Calculated properties

We ran SCAN on a neutral P vacancy in K3P (potassium phosphide) (No. 194) (calculated in a cell of 24 atoms) and found that its largest atomic spin magnetic moment is 0.017 μB.

When spinel magnesium chromite is calculated with GGA-PBE (remark: not the ground state), the largest atomic spin magnetic moment is 2.453 μB. When MgCr2O4 (Fd-3m) is measured, the ordered moment is 2.2 μB (spinel, for Cr).

We ran HSE on a neutral Ge-on-Zn antisite in Cu2ZnGeTe4 (I-4) (under +0.8% of biaxial strain in the (001) plane, 40-atom cell) and found that its largest atomic spin magnetic moment is 0.000 μB.

We ran LDA+U on Cs2NaFeF6 (No. 225) and found that its largest atomic spin magnetic moment is 4.244 μB.